Simulation summary

Compound & Space group & Case & Functional & Remark & Result & measured \\
\hline
Cd3ZnN & Pm-3m, #221 & - & BLYP & - & mean atomic volume 20.2 Å³/atom & - \\
calcite-type gallium borate & R-3c, #167 & +2.4% (0001) biaxial strain, out-of-plane dimension fixed & r2SCAN meta-GGA & - & average nearest-neighbor distance 1.520 Å; shortest Ga–X distance (X in the first shell) 2.037 Å; longest Ga–neighbour distance in the first coordination sphere 2.037 Å & - \\
MoSeTe & P21/m & -1.6% biaxial strain in the (001) plane & PBE+D3(BJ) & - & density of states within about 0.4 eV of the Fermi energy 0.320 states/eV per atom; total energy per atom referenced to zero strain 5.451 meV atom⁻¹; average in-plane normal stress (+ tensile, − compressive) -2.313 GPa & - \\
HfRu2VO8 & P-4m2, #115 & - & PET-OMat-S (machine-learned potential) & without LO-TO splitting & top zone-centre optical mode 650 cm^-1 & - \\
silver copper sulfide (AgCuS) & Cmcm, #63 & - & PBEsol+D3 & doubtful: it relaxed to a cell whose proportions differ from the given one's by over 8% & mean atomic volume 16.5 Å³/atom & volume = 18.00 Å³/atom (diffraction) \\
CsAu3O2 & P-3m1 & - & DFT (PBE) & - & theoretical electronic band gap 1.88 eV & - \\
HfWO5 & Pmn21, #31 & uniaxial strain ε = -1% along [100] & DFT (PBEsol) & - & a-axis length 3.796 Å; unit cell dimension b 3.905 Å; c 13.28 Å; crystal density 7.463 g/cm^3; average nearest-neighbor distance 1.892 Å; shortest W–X distance (X in the first shell) 1.781 Å & - \\
Ni2Cu & I4/mmm, #139 & - & RPBE & - & net magnetic moment μ 0.33 μ_B/atom & - \\
Ca2BiTaO6 & P4/mmm, #123 & - & DFT (PBE) & - & crystal density 6.186 g/cm^3; average nearest-neighbor distance 2.232 Å; a-axis length 4.236 Å; c 8.467 Å; ⟨d_NN⟩ (Ca site, 12-fold coordination) 2.998 Å & - \\
tetragonal lanthanum oxyfluoride & - & - & DFT (PBE) & without LO-TO splitting & top zone-centre optical mode 484 cm^-1 & - \\
indium monosulfide (InS) & - & 2D form, +1.6% in-plane uniaxial strain perpendicular to the shortest lattice vector & DFT-LDA & - & ionisation energy 6.54 eV & - \\
YSc2InN4 & R3m, #160 & - & DFT (PBE) & - & CBM effective mass 0.42 m_0 & - \\
ZrTiSeS3O2 & - & sheet, +1% biaxial strain in its plane & DFT-LDA & - & m_h* (harmonic average over directions) 0.304 m_0 & - \\
TiW4Ru5 & P4/mmm, #123 & +1.6% equibiaxial strain in (001) & r2SCAN meta-GGA & - & strain component in the direction normal to (001) -1.620 % & - \\
Sr2HfPbO6 & Amm2, #38 & - & DFT-LDA & - & formation energy -2.88 eV/atom & - \\
Zn4GeSiO8 & P3m1, #156 & - & DFT (PBE) & doubtful: it includes the strain energy of another functional's geometry & formation energy -1.62 eV/atom & - \\
TiMo2ReS8 & P3m1, #156 & - & PBE+D3(BJ) & - & theoretical electronic band gap 0.00 eV & - \\
NbSbBr & P3m1 & - & PBE+D3(BJ) & - & density of states within about 0.2 eV of the Fermi energy 0.664 states/eV per atom; avg. Fermi velocity v_F 3.599 10⁵ m/s & - \\
α-beryllium iodide & Ibam, #72 & - & PBE+D3(BJ) & - & mean atomic volume 33.4 Å³/atom & volume = 34.29 Å³/atom (diffraction) \\
Sn2ZrS5Se & P3m1, #156 & - & PBE+D3(BJ) & - & m_h* (harmonic average over directions) 0.627 m_0 & - \\
La2AlLuO6 & Pm, #6 & +1.6% equibiaxial strain in (001) & DFT (PBE) & doubtful & m_h* (harmonic average over directions) 2.259 m_0 & - \\
ZrMoN2 & P-3m1, #164 & - & DFT (PBE) & - & a-axis length 2.966 Å; c 5.832 Å; crystal density 8.040 g/cm^3; average nearest-neighbor distance 2.226 Å; shortest Mo–X distance (X in the first shell) 2.203 Å; longest Mo–neighbour distance in the first coordination sphere 2.203 Å & - \\
antifluorite magnesium plumbide & - & uniaxial strain ε = -1% along [110] & DFT (PBEsol) & - & mean atomic volume 26.4 Å³/atom & unstrained Mg2Pb (Fm-3m): volume = 26.38 Å³/atom (293 K, diffraction) \\
Sn4PbGeSe6 & C2/m, #12 & - & DFT-LDA & - & theoretical electronic band gap 0.00 eV & - \\